FeMgK2F6 (space group C2/m, no. 12)
functional: r²SCAN+rVV10
atomic volume: 13.2 A^3/atom

AuGaTe2 (space group R-3m)
functional: PBE+D3
atomic volume: 24.4 A^3/atom

GaS (space group P63/mmc)
functional: r²SCAN+D3(BJ)-ATM
atomic volume: 17.8 A^3/atom

demicheleite-(Cl) (bismuth thiochloride) (space group Pnma, no. 62)
functional: PBE+D3(BJ)
atomic volume: 25.3 A^3/atom
lab value: volume 25.79 Å³/atom (diffraction)

TiRuIrAl (space group P4mm), +2% uniaxial strain along [110]
functional: r²SCAN
atomic volume: 14.2 A^3/atom

Zn2SrSb2 (space group P-3m1, no. 164), at 1 GPa
functional: PBEsol
atomic volume: 25.9 A^3/atom
lab value: Zn2SrSb2 (P-3m1) at ambient pressure: volume 27.06 Å³/atom (diffraction)

BiSn2ScO6 (space group Imm2, no. 44)
functional: SevenNet-0 (machine-learned potential)
atomic volume: 15.6 A^3/atom

Al2In3NAs4 (space group R3m, no. 160)
functional: GFN1-xTB (tight binding)
atomic volume: 22.4 A^3/atom

antifluorite Li2Te (space group Fm-3m), at 1.5 GPa
functional: PBEsol
atomic volume: 21.1 A^3/atom
lab value: Li2Te (Fm-3m) at ambient pressure: volume 22.93 Å³/atom (diffraction)

lonsdaleite (carbon) (space group P63/mmc, no. 194)
functional: GFN1-xTB (tight binding)
atomic volume: 5.6 A^3/atom
lab value: volume 5.66 Å³/atom (diffraction)

As2Sb2S3Se3 (space group R3m, no. 160), at 1 GPa
functional: optB88-vdW
atomic volume: 23.9 A^3/atom

LiInTe2 (lithium indium ditelluride) (space group P3m1, no. 156)
functional: LDA
atomic volume: 30.7 A^3/atom

HfWZr2S8 (space group C2/m)
functional: MACE-MPA-0 (machine-learned potential)
atomic volume: 22.0 A^3/atom

anosovite-type tritantalum pentanitride, +0.8% biaxial strain in the (001) plane
functional: PET-OMat-S (machine-learned potential)
atomic volume: 13.1 A^3/atom
lab value: unstrained Ta3N5 (Cmcm): volume 12.73 Å³/atom (diffraction)

Zr3Mo3C2N4 (space group P-3m1)
functional: PET-MAD-S 1.6 (machine-learned potential)
atomic volume: 11.7 A^3/atom

NiPdPt2Ge4 (space group Pm, no. 6), at 3 GPa
functional: WC
atomic volume: 15.3 A^3/atom

Bi3AsO7 (space group P-1), -1% biaxial strain in the (001) plane
functional: PBE
atomic volume: 14.6 A^3/atom

Zr (space group Fm-3m)
functional: ADP (force field)
atomic volume: 23.4 A^3/atom
lab value: Zr (Im-3m): volume 23.72 Å³/atom (diffraction)

zinc-blende GaAs (space group F-43m), +2% biaxial strain in the (110) plane
functional: Tersoff (force field)
atomic volume: 23.2 A^3/atom
lab value: unstrained GaAs (F-43m): volume 22.59 Å³/atom (diffraction)

zinc-blende beryllium selenide (space group F-43m, no. 216), +2% uniaxial strain along [110]
functional: PBEsol
atomic volume: 17.1 A^3/atom

WFe (space group Cmmm)
functional: PBEsol
atomic volume: 13.4 A^3/atom

wurtzite InSb (space group P63mc), -1.5% uniaxial strain along [1-100]
functional: LDA
atomic volume: 33.6 A^3/atom
lab value: unstrained InSb (F-43m): volume 33.98 Å³/atom (diffraction)

TiFeCoCu (space group P4mm)
functional: PBE
atomic volume: 12.6 A^3/atom

Ca2SbVO6 (space group P21/c, no. 14)
functional: CHGNet 0.3.0 (machine-learned potential)
atomic volume: 12.2 A^3/atom

In3P2As (space group Cm, no. 8), -1% biaxial strain in the (001) plane
functional: PBE
atomic volume: 27.4 A^3/atom

SrCaO2 (space group P4/mmm, no. 123)
functional: LDA
atomic volume: 14.9 A^3/atom

GeSi2N4 (space group Cc, no. 9), -1% biaxial strain in the (001) plane
functional: PET-OMAD-S (machine-learned potential)
atomic volume: 10.0 A^3/atom

chalcopyrite CuInSe2 (space group I-42d), +0.75% biaxial strain in the (001) plane
functional: SevenNet-0 (machine-learned potential)
atomic volume: 25.5 A^3/atom
lab value: unstrained CuInSe2 (I-42d): volume 24.30 Å³/atom (293 K, diffraction)

Cu4AgPt (space group Pm, no. 6), +0.5% biaxial strain in the (001) plane
functional: EAM (force field)
atomic volume: 13.2 A^3/atom

InTaSe2 (space group P-6m2, no. 187)
functional: PBEsol
atomic volume: 23.0 A^3/atom

Pb2Nb3Ta3 (space group R32, no. 155), +1.2% biaxial strain in the (0001) plane
functional: PET-OMAD-S (machine-learned potential)
atomic volume: 18.8 A^3/atom

MnWO4 (space group Cmmm, no. 65)
functional: SevenNet-0 (machine-learned potential)
atomic volume: 12.3 A^3/atom
lab value: MnWO4 (P2/c): volume 11.58 Å³/atom (diffraction)